Computed values

crystal; space group; system; functional; result; expt.
wurtzite InP; P63mc; (10-10) surface, 7.3 Å film; DFT (LDA); electron affinity 4.05 eV; InP (F-43m): electron affinity = 4.4 eV (300 K)
ZnTe(110) surface; -; 6.4 Å film; HSE06@PBE; ionization potential 5.69 eV; ionisation energy = 5.75 eV ((110) face)
ZrTa2C3; C2/m, monoclinic; Sc substitutional on Zr (ScZr), 16.7% Sc; DFT-PBE; density of states within about 0.4 eV of the Fermi level 0.281 states/eV per atom; -
ScCuTe2(11-20) surface; P3m1, trigonal; 4.2 Å film; DFT-r2SCAN; "mean distance to the nearest neighbour 2.617 Å; distance between the film's outermost nuclei 2.703 Å; shortest distance between two atoms 2.546 Å"; -
In5AlP6; P1, triclinic; neutral antisite Al on the In sublattice (AlIn) (site 3 of 5), 24-atom cell, from the pure elements; DFT-PBEsol; formation energy -0.69 eV; -
PdNi3; Pmmm; (110) surface, 8.3 Å film; DFT (LDA); work function 5.36 eV; -
In2NbVO6; R-3; -; DFT (LDA); net magnetic moment 0.13 μB per atom; -
SnSi3O8; Immm; Ag substituting for Si (6-fold site), 1 in 12; DFT-r2SCAN; "net spin moment of the cell 1 μB; largest spin moment on one atom 0.421 μB"; -
Sn2PtS4Se2; P-3m1, trigonal; -; rev-vdW-DF2; "calculated widest gap near the Fermi level 0.296 eV; calculated gap between filled and empty levels 0.296 eV"; -
NaLiTaNbS6; R3, rhombohedral; -; AM05; formation energy -1.09 eV per atom; -
R8 Ge; R-3, rhombohedral; substitutional P atom (PGe) (site 2 of 2), 1 in 32; DFT-r2SCAN; density of states within about 0.4 eV of the Fermi level 0.166 states/eV per atom; -
Mo2Se3Te; -; free-standing 2D crystal; DFT-PBE; calculated band gap 1.32 eV; -
CoNiB2(010) surface; Amm2, orthorhombic; 5.8 Å film; DFT-PBEsol; density of states within about 0.2 eV of the Fermi level 0.662 states/eV per atom; -
PtNi2(001) surface; Immm, orthorhombic; 7.7 Å film; DFT-PBEsol; net magnetic moment 0.60 μB per atom; -
Co3Cu2(001) surface; C2/m, monoclinic; 11.8 Å film; DFT-PBE; net magnetic moment 0.99 μB per atom; -
rutile MnF2; P42/mnm; Ni substituting for Mn, 1 in 8; DFT-HSE06; "calculated widest gap near the Fermi level 4.813 eV; calculated gap between filled and empty levels 4.813 eV; net spin moment of the cell 3 μB; largest spin moment on one atom 4.632 μB"; undoped MnF2 (rutile, P42/mnm): band gap = 9.0 eV